First-principles data

| formula | space group | case | method | remark | result | lab value |
|---|---|---|---|---|---|---|
| In2Ga2SSe3 | P3m1 | -1.2% biaxial strain in the (0001) plane | PBE+D3(BJ) | - | unit-cell edge length a 3.804 Å; c-axis length 16.38 Å; density ρ 5.161 g/cm3; average nearest-neighbor distance 2.525 Å; minimum first-shell distance around S 2.408 Å; distance from S to its farthest first-shell neighbor 2.408 Å | - |
| ReMoS4 | - | two-dimensional crystal, both in-plane lattice constants changed by -0.8% | LDA+SOC | doubtful: the average over energy may be far from the value at the Fermi level itself, and can even change the other way | D(E) averaged from about 0.2 eV below to about 0.2 eV above EF 0.509 states/eV per atom | - |
| Cd3SSe2 | Cm, #8 | - | PBE | - | volume per atom 29 Å3/atom | - |
| cadmoselite (CdSe) | - | - | PBEsol | without LO-TO splitting | highest-frequency Γ mode without LO–TO splitting 184 cm^-1 | - |
| rock-salt InTe | - | biaxially strained by +1% in the (001) plane, cell otherwise fixed | SevenNet-0 (machine-learned potential) | without LO-TO splitting | highest-frequency Γ mode without LO–TO splitting 50 cm^-1 | - |
| orthorhombic MgSiN2 | - | uniaxial [100] strain of +1% | HSE06@PBE | - | calculated minimum vertical band gap 5.729 eV | MgSiN2 (Pna21): smallest direct gap 6.35 eV (film, optical transmittance) |
| LiLu2Pt | Fm-3m | - | r²SCAN | - | volume per atom 20 Å3/atom | - |
| Ni2CoRuSi8 | R3m, #160 | 4 GPa | PBEsol | - | unit-cell edge length a 3.776 Å; c-axis length 37.84 Å; density ρ 5.353 g/cm3; average nearest-neighbor distance 2.296 Å; minimum first-shell distance around Ru 2.360 Å; distance from Ru to its farthest first-shell neighbor 2.487 Å | - |
| InNa | R-3m, #166 | - | PBE+D3(BJ) | - | calculated energy band gap 0.0 eV | - |
| ordered Zr0.5Ti0.5N | R-3m, #166 | biaxial ε∥ = -1.2%, (0001) plane | PBE | - | volume per atom 11 Å3/atom | - |
| Ga4P2AsSb | I-4, #82 | biaxial ε∥ = -0.8%, (110) plane | HSE06@PBE | - | calculated energy band gap 1.4 eV | - |
| epsilon-TiH2 | - | biaxial ε∥ = -1.6%, (001) plane | r²SCAN | - | lattice strain perpendicular to the (001) planes 2.554 % | - |
| GeSi5C6 | P3m1, #156 | - | PET-OMAD-S+D3(BJ) (machine-learned potential) | - | C44 146.5 GPa | - |
| Lu2MnS4 | Fd-3m | +1% uniaxial strain along [110] | PBEsol | - | magnetic moment per atom 0.7 μB per atom | - |
| ZnCoO2 | P3m1, #156 | biaxial ε∥ = -3%, (0001) plane | LDA | not the ground state; doubtful | elastic strain energy 13.67 meV/atom | - |
| Hf2AlLiO6 | P4/mmm, #123 | - | LDA | doubtful: it includes the strain energy of another functional's geometry | formation enthalpy -2.7 eV atom⁻¹ | - |